First-principles data

LaO4Ta in Cmc2_1 | DFT (PBEsol) | volume 13.5 Å³ per atom [expt.: volume 13.72 Å³/atom (diffraction)]
anatase-type O2Zr | SCAN | theoretical smallest direct gap 4.682 eV [expt.: O2Zr (monoclinic, P21/c): smallest direct gap 5.3 eV (electron energy loss spectroscopy)]